| compound | symmetry | case | functional | remark | atomic volume [Å³ per atom] | expt. |
|---|---|---|---|---|---|---|
| Cu3Au-type Mg3In | - | - | SCAN | - | 22.0 | - |
| HfSi2N4 | Cc, no. 9 | - | DFT-PBEsol | - | 10.6 | - |
| beta-tin Si | I41/amd | - | DFT-PBE | - | 15.4 | Si (Fd-3m): volume = 20.02 Å³/atom (298 K, diffraction) |
| NaGaSeTe | P4/mmm | - | DFT-PBE | - | 24.8 | - |
| WMoO6 | Cmm2, no. 35 | uniaxial [010] strain of +0.5% | DFT-PBE | - | 14.4 | - |
| CsMn2P2 | I4/mmm | -0.75% biaxial strain in the (110) plane | PET-OMat-S (machine-learned potential) | - | 21.4 | unstrained CsMn2P2 (I4/mmm): volume = 23.87 Å³/atom (diffraction) |
| cubic bismuth stannate | - | biaxially strained by +1.5% in the (001) plane | DFT-PBEsol | - | 13.9 | - |
| La5ScO9 | R3, no. 146 | - | DFT-PBE | - | 16.3 | - |
| hexagonal Li3P | P63/mmc | - | DFT-PBE | - | 14.6 | volume = 14.63 Å³/atom (167 K, diffraction) |
| KLaZr2O6 | Pmm2, no. 25 | - | DFT-PBEsol | - | 14.0 | - |
| W2MoSi6 | I4/mmm, no. 139 | - | DFT-r2SCAN | - | 13.4 | - |
| YScAlN3 | P3m1, no. 156 | - | DFT-PBEsol | - | 11.2 | - |
| PbSnI6 | R3, no. 146 | - | r²SCAN+D3(BJ) | - | 42.3 | - |
| WMoS3Se | P3m1, no. 156 | - | DFT (LDA) | - | 17.6 | - |
| In3GaSe4 | I422, no. 97 | at 0.5 gigapascals | DFT-r2SCAN | - | 26.7 | - |
| ThRh2 | P6_3/mmc, no. 194 | at 1.5 gigapascals | r²SCAN+SOC | - | 18.7 | ThRh2 (P63/mmc) at ambient pressure: volume = 18.09 Å³/atom (diffraction) |
| NaYbS2 | R-3m, no. 166 | uniaxial [0001] strain of +2% | SevenNet-0+D3(BJ) (machine-learned potential) | - | 22.0 | unstrained NaYbS2 (R-3m): volume = 22.07 Å³/atom (diffraction) |
| BiSb3Te6 | Cm, no. 8 | biaxially strained by +1.2% in the (100) plane | PBE+D3(BJ) | - | 32.4 | - |
| CrMoN2 | Pmma, no. 51 | - | DFT-PBEsol | doubtful: the cells may differ in a second way, such as a distortion that only some of them made, so their differences needn't come from the stated change | 8.9 | - |
| wurtzite InP | P63mc | -2% biaxial strain in the (0001) plane | WC | - | 24.8 | unstrained InP (F-43m): volume = 25.41 Å³/atom (diffraction) |
| hexagonal BaTiO3 | P63/mmc | - | MACE-MPA-0 (machine-learned potential) | - | 13.6 | volume = 13.21 Å³/atom (296 K, diffraction) |
| gray selenium (Se) | - | - | PBE+D2 | - | 26.6 | volume = 27.10 Å³/atom (diffraction) |
| Li2GeWO6 | R-3, no. 148 | biaxially strained by +1.2% in the (10-10) plane | DFT-PBE | - | 10.0 | - |
| In2GaP3 | Cc | - | MACE-MPA-0 (machine-learned potential) | - | 24.7 | - |
| ErNi2B2C | I4/mmm, no. 139 | - | DFT-PBEsol | - | 10.5 | - |
| CuAu-ordered InGaSb2 | - | uniaxial [110] strain of +2% | DFT-PBE | - | 33.2 | - |
| lanthanum fluoride | Pm-3m, no. 221 | - | DFT-PBE | - | 25.7 | LaF3 (P-3c1): volume = 13.80 Å³/atom (diffraction) |
| GaSc3O6 | R3 | - | DFT (LDA) | - | 10.8 | - |
| YbNi2SiGe | I4mm, no. 107 | - | DFT-PBE | - | 15.8 | - |
| epsilon-indium monoselenide | P-6m2, no. 187 | biaxially strained by +3% in the (0001) plane | PET-OMAD-S+D3(BJ) (machine-learned potential) | - | 28.3 | - |
| Y2InN3 | I4/mmm, no. 139 | - | DFT-PBE | - | 14.2 | - |
| Mo3TlTe3 | P6_3/m, no. 176 | - | DFT-PBEsol | - | 25.1 | volume = 25.20 Å³/atom (diffraction) |